Simulation summary

Crystal; Space group; Case; Theory; Result; observed
La-Hf-Pd compound La2HfPd9; P4/mmm, tetragonal; -; the bands' velocities (r2SCAN, with PBEsol's spin-orbit correction); ω_p (r2SCAN + SOC correction, if any) 3.80 eV; -
Ag-Ga compound Ag4Ga; P21/m, monoclinic; -; r2SCAN; magnetization M 0.00 μB per atom; -
zinc-blende MgSe; F-43m; -; G0W0@r2SCAN; "onset energy of fast electron-initiated impact ionization (G0W0) 8.81 eV; calculated G0W0 quasiparticle gap used in the ionisation rate calculation 4.56 eV; onset energy of fast impact ionization for holes (G0W0) 11.3 eV; one-shot GW lifetime of electrons 15 eV above the bottom of the conduction band 0.65 fs"; band gap = 4.05 eV (zinc blende, 300 K)
2H-SnS2; P-3m1, trigonal; temperature: 600, bands: hse06, doping: 19; Boltzmann transport at a constant relaxation time (r2SCAN's bands fitted to HSE06's, with spin-orbit coupling); "n-type Seebeck coefficient S (10¹⁹ cm⁻³, 600 K, CRTA) -439 μV/K; electron conductivity effective mass at 600 K and a carrier concentration of 10¹⁹ cm⁻³ 0.43 mₑ; electron Fermi-surface complexity factor (carrier density 10¹⁹ cm⁻³, T = 600 K) 6.6; power factor S²σ at optimal electron doping at 600 K for a relaxation time of 10 fs 50.4 μW/(cm K²); maximum n-type power factor along the best axis at 600 K (τ = 10 fs) 69.0 μW/(cm K²); n-type PF_best/PF_worst at 600 K and the optimal doping for the best axis 5.1"; -
CaCu5-type ThNi5; -; -; r2SCAN; enthalpy of formation -0.36 eV atom⁻¹; formation enthalpy = -209 kJ/mol, or -0.361 eV per atom (give or take 0.02, by direct synthesis calorimetry)
olivine Mg2GeO4; -; -; r2SCAN; total (electronic + ionic) dielectric constant 7.5; -
Mn7Co; Im-3m; -; r2SCAN; atomic volume 13.9 A^3/atom; -
wolframite-type ScNbO4; P2/c; gap: G0W0, wavelength: 193, period: 100, width: 30, height: 150; r2SCAN with the gap of G0W0@r2SCAN, with independent particles; "film RI at 193 nm 3.11; k (film, λ = 193 nm) 1.01"; -
lithium hafnium selenide LiHf3Se6; P-3m1, trigonal; -; r2SCAN+rVV10; B_0 42 GPa; -
RaTe3O8; P42/m, tetragonal; -; r2SCAN+rVV10; "ρ_calc 7.19 g cm⁻³; energy relative to the most stable decomposition products 45 meV/atom; cohesive energy E_c 4.20 eV atom⁻¹"; -
YNi5B2; Immm; (103) surface, no spin; r2SCAN; surface energy 2.00 J m⁻²; -
Li3Ir; Fm-3m; -; r2SCAN; magnetization M 0.00 μB per atom; -
Th2(CN2)N2; P-3m1, trigonal; -; r2SCAN; magnetization M 0.00 μB per atom; -
scandium hafnium nitride Sc2HfN3; I4/mmm, tetragonal; -; r2SCAN, Reuss's bound at 300 K; Reuss bulk modulus K_R at 300 K (r2SCAN) 229.2 GPa; -
lead holmium telluride PbHo5Te4; I4/m, tetragonal; -; r2SCAN+rVV10, harmonic; RMS displacement of Te along one axis at 298 K (r2SCAN+rVV10) 0.0935 Å; -
calcium lanthanum silicide CaLa3Si8; P-4m2, tetragonal; -; r2SCAN; magnetization M 0.00 μB per atom; -